In experiments on unstrained Ti3Se4 (C2/m), the band gap is 0 eV (metallic, no gap). GGA-PBEsol gives Ti3Se4 (C2/m) (+0.75% uniaxial strain along [001]) a calculated band gap of 0.00 eV. rVV10 gives C6H10N4O (P-1, #2) (at 1 GPa) (remark: doubtful: the cell isn't fully relaxed) a calculated band gap of 3.64 eV. AM05 predicts that Ni2 Np1 Si2 (I4/mmm, #139) (+1.5% biaxial strain in the (110) plane) has a calculated band gap of 0.00 eV. HSEsol gives In3 Ni5 (Cmmm, #65) (+1.6% biaxial strain in the (010) plane, other dimensions held) a calculated band gap of 0.00 eV.